Ta8Si3Ge (No. 89) was studied in r2SCAN, where its computed band gap Eg equals 0.00 eV.

Within B1WC, chalcopyrite CdGeAs2 (I-42d) (+3.6% shear strain between [001] and [110]) is found to have a computed band gap Eg of 0.35 eV. In experiments on unstrained CdGeAs2 (I-42d), the band gap is 0.53 eV.

Within HSE06, Cu3SrO4 (No. 65) (-1% [010] uniaxial strain) (remark: doubtful) is found to have a computed band gap Eg of 2.67 eV.

Within HSE12, Bi2CdSrCs2 (No. 115) is found to have a computed band gap Eg of 0.81 eV.